Simulation summary

## Ti$_5$Ge$_3$ (P6$_3$/mcm, #193)
SCAN results
volume: 15.8 Å3/atom
experiment: volume = 16.06 Å³/atom (diffraction)

## rutile GeO2 (P42/mnm)
r2SCAN+rVV10 results
volume: 9.2 Å3/atom
experiment: volume = 9.26 Å³/atom (diffraction)